Computed values

Calculations on rocksalt NpS with DFT (PBEsol) yield a cell volume per atom of 19.9 Å^3/atom.

Calculations on UPdSb2 (#129) with rVV10 yield a density of states N(E) averaged over approximately EF ± 0.4 eV of 1.521 states/eV per atom and a largest local magnetic moment (spin contribution) of 1.839 μ_B.

Calculations on RhGe (Pnma) with DFT (PBEsol) yield a density of states N(E) averaged over approximately EF ± 0.2 eV of 0.451 states/eV per atom.

With DFT (r2SCAN), we obtain for a film with its surfaces parallel to the (110) planes of La2AuGe (about 10 Å thick (on the ordered crystal's own axes), with Y for the outermost La) an E_vac − EF of 3.47 eV.

In experiments on TiSi2 (Fddd), the volume is 14.14 Å³/atom (diffraction). Calculations on hexagonal C40 TiSi2 with DFT (PBEsol) yield a cell volume per atom of 13.8 Å^3/atom.

With TPSS, we obtain for GeBi2Se4 (#160) a calculated band gap Eg of 0.26 eV.

With PBEsol+SOC, we obtain for the (100) surface of FePdNi (I4mm) (6.5 Å film) an E_vac − EF of 4.43 eV.

With DFT (r2SCAN), we obtain for Y3Ag3Al7Ge (P1) (far pair) (remark: doubtful: the reference from which the result counts may be unsound) an E(pair) − E(isolated defects) of 0.068 eV.

Calculations on the (10-10) surface of BaIrO3 (P63mc) (14.8 Å film) with DFT (r2SCAN) yield an E_vac − EF of 2.95 eV.

With DFT-LDA, we obtain for a substitutional O impurity at the N site (O_N) in Ta4Al2CN (#164) (1 in 4) (remark: doubtful: it includes the strain energy of another functional's geometry) a ΔE_sub of -0.48 eV.

With BEEF-vdW, we obtain for Ti2C (#141) a density of states N(E) averaged over approximately EF ± 0.4 eV of 0.570 states/eV per atom.

With hybrid DFT (HSE06), we obtain for the (10-10) surface of MgLaAu4Zn2 (R-3m) (6.4 Å film) a calculated band gap Eg of 0.00 eV.

Calculations on a substitutional Si impurity at the Al site (Si_Al) (site 2 of 2) in InGaAlSb3 (#156) (25% Si) with DFT (r2SCAN) yield a unit-cell edge length a of 4.472 Å, a unit cell dimension c of 21.52 Å, a mean distance between the dopant and its 4 nearest neighbours of 2.634 Å and a relative variation of the volume per atom of -0.141 %.

With hybrid DFT (HSE06), we obtain for the (001) surface plane of Ca3Pd4Bi2 (#12) (8.9 Å film) (remark: doubtful) an E_vac − EF of 2.52 eV.

Calculations on Bi substituting for S in GaS (R-3m) (1 in 26) with r2SCAN+D3(BJ)-ATM yield a ΔE_sub of 3.10 eV.

Calculations on a substitutional Br impurity at the Se site (Br_Se) (site 1 of 3) in La8As3Se5 (#166) (1 in 10) with DFT (PBEsol) yield a ΔE_sub of 0.92 eV.